Calculated properties

LaSeO₃F [P1̄, #2] | WC | calculated band gap: 4.26 eV
CeFeGe3 [I4mm], +1% uniaxial strain along [001] | EV93 | calculated band gap: 0.00 eV [measured: unstrained CeFeGe3 (I4mm): band gap 0 eV (a metal, no gap)]
Ba4Pt2ZnCuSb4 [Imm2] | PET-OMat-S (machine-learned potential) | lowest optical phonon at the zone centre (negative if imaginary): 33.70 cm⁻¹
RhZr₂Y [P4mm, #99] | DFT (PBEsol) | bulk modulus: 93 GPa
CuCd₅ [P4/mmm, #123] | optB88-vdW | density of states within about 0.2 eV of the Fermi level: 0.393 states/eV per atom
Ag₅LaF₈ [I4̄m2, #119] | r2SCANh+SOC | calculated band gap: 2.18 eV
Ir₂HfTi [P4/mmm, #123], at the lattice parameters of ScHfIr₂ | MS1 | density of states within about 0.2 eV of the Fermi level: 0.825 states/eV per atom | mean Fermi velocity: 2.942 10⁵ m/s
Cd₃BeS₂Se₂ [R3m, #160] | PET-OMAD-S (machine-learned potential) | lowest optical phonon at the zone centre (negative if imaginary): 29.75 cm⁻¹